formula, symmetry, system, experiment, functional, remark, result
Sc₂CuPd, #225, -, -, HSE06, -, V/N 17.7 A^3/atom
AgAl5, C2/m, on the lattice of NiAl5, -, r2SCAN, -, mean nearest-neighbor separation 2.717 angstrom; avg. NN distance at the Ag site (12 neighbors) 2.738 angstrom
Mg₂PdO₄, #65, -, -, vdW-DF3-opt2, -, calculated lowest direct band-gap energy E_dir 1.520 eV
NbCuZn₂, #123, -, -, PBEsol, -, "elastic stiffness coefficient c13 125.1 GPa; elastic stiffness coefficient c33 180.7 GPa; elastic stiffness coefficient c44 113.4 GPa; isotropically averaged Drude plasma energy 6.101 eV; free-carrier plasma energy in the ab plane 6.728 eV; bare c-axis plasma frequency ω_p,c 4.597 eV"
SrIn₅, #191, +2.25% shear strain between [11-20] and [0001], -, HSE06, -, density of states N(E) averaged over approximately E_F ± 0.2 eV 0.484 states/eV per atom; elastic strain energy 0.833 meV per atom; shear stress 0.412 GPa
Ga₃Al₃TeSe₂S₃, #157, +2% biaxial strain in the (0001) plane, -, rVV10, without LO-TO splitting, top zone-centre optical mode 383 1/cm
CdZnS₂, #8, -, -, HSE06, -, formation energy per atom -0.87 eV/atom
RaMgPH, #156, +0.5% biaxial strain in the (0001) plane, -, HSE06, -, V/N 22.7 A^3/atom
wurtzite BeO, -, -1% biaxial strain in the (10-10) plane, "unstrained BeO (wurtzite, P63mc): band gap = 10.63 eV (77 K, direct)", WC, -, calculated band gap 7.52 eV
TiNbGe, #25, -, -, PBEsol, -, electron-phonon resistivity at 300 K 28.7 micro-ohm cm
Ni₃CuSi₂, #191, -, -, PBEsol, -, bulk modulus B 175 GPa
NaLiAu₂Pb₂Te₄, #3, "-3% uniaxial strain along [100], other dimensions held", -, PBEsol, without LO-TO splitting, top zone-centre optical mode 281 1/cm
alpha-quartz SiO₂, -, -, "band gap = 9.0 eV (quartz, approximate)", WC, -, calculated band gap 6.00 eV
BaBi₂O₄, #166, -, -, rVV10, -, conduction-band effective mass 0.67 m_e
ScPt₂In, #123, -, -, WC+SOC, -, density of states N(E) averaged over approximately E_F ± 0.2 eV 0.466 states/eV per atom
MgB2C2, I4/mcm, -, -, PBEsol, without LO-TO splitting, top zone-centre optical mode 1389 1/cm
rock-salt MgSe, -, at 1.5 GPa, -, WC, -, V/N 19.9 A^3/atom
RbLaPbF6, P3, -, -, HSE06, -, calculated lowest direct band-gap energy E_dir 6.573 eV; hole effective mass (harmonic mean over directions) 3.744 m_e
Ag₂SnPbBr₆, #8, +2% biaxial strain in the (001) plane, -, B1WC, -, calculated band gap 3.59 eV
TiVSi2, Pmc21, -, -, PBEsol, -, lowest zone-center optical phonon frequency (negative if imaginary) 174.3 1/cm; total EPC strength λ 0.520; electron mean free path at room temperature 2.552 nm
AgCu, #221, on the lattice of PdCu, -, PBEsol, -, density of states N(E) averaged over approximately E_F ± 0.2 eV 0.285 states/eV per atom
wurtzite-kesterite Cu₂ZnSiS₄, -, -2% uniaxial strain along [100], "unstrained Cu2ZnSiS4 (Pmn21): volume = 18.26 Å³/atom (296 K, diffraction)", PBEsol, -, V/N 17.4 A^3/atom
Heusler GdPd₂In, -, -, -, WC, -, calculated band gap 0.00 eV
rock-salt ZrN, -, -2.4% uniaxial strain along [001], -, LDA, -, density of states N(E) averaged over approximately E_F ± 0.2 eV 0.307 states/eV per atom; mean magnitude of the group velocity on the Fermi surface 10.70 10⁵ m/s; elastic strain energy 13.85 meV per atom; uniaxial tensile stress (negative in compression) -16.44 GPa
Tl₃VSe₄, #217, -, "highest zone-centre phonon = 366 cm⁻¹ (at 300 K, by Raman spectroscopy)", r2SCAN, without LO-TO splitting, top zone-centre optical mode 374 1/cm
In₃GaTeSeS₂, #6, -, -, PBEsol, doubtful: it relaxed to a cell whose proportions differ from the given one's by over 8%, hole effective mass (harmonic mean over directions) 0.497 m_e; isotropic shear modulus μ (Hill approximation) 20.93 GPa; Hill Young's modulus E_H 52.16 GPa; max. Γ phonon freq. (computed cell) 320.1 1/cm; alloy formation enthalpy from the Pm parent compounds In₃GaTeS₃ and In₃GaTeSe₃ -4.482 meV per atom; Hill-averaged Poisson ratio 0.246
Be₃ZnSe₄, #215, +1.5% biaxial strain in the (110) plane, -, M05-2X, -, calculated band gap 5.61 eV
BeHgCdSe₃, #44, -, -, PBEsol, -, formation energy per atom -0.46 eV/atom
KNaTl₂Si₂, #99, -, -, r2SCAN, -, density 5.174 g cm⁻³; mean nearest-neighbor separation 3.046 angstrom; unit-cell edge length a 4.657 angstrom; lattice parameter c 7.800 angstrom; avg. NN distance at the Tl site (4 neighbors) 2.884 angstrom
3R-CuAlO₂, -, -, -, PBEsol, doubtful: it relaxed to a cell whose proportions differ from the given one's by over 8%, max. Γ phonon freq. (computed cell) 752.3 1/cm
Ni₂AuGa, #123, -, -, WC, -, density of states N(E) averaged over approximately E_F ± 0.2 eV 0.487 states/eV per atom; mean magnitude of the group velocity on the Fermi surface 2.096 10⁵ m/s
Ga₂AlB₂Sb₅, #160, -, -, PET-OMAD-S (machine-learned potential), -, isotropic shear modulus μ (Hill approximation) 32.19 GPa; Hill Young's modulus E_H 82.48 GPa; elastic stiffness coefficient c11 105.7 GPa; elastic stiffness coefficient c12 38.29 GPa; elastic stiffness coefficient c13 36.27 GPa; elastic stiffness coefficient c33 135.0 GPa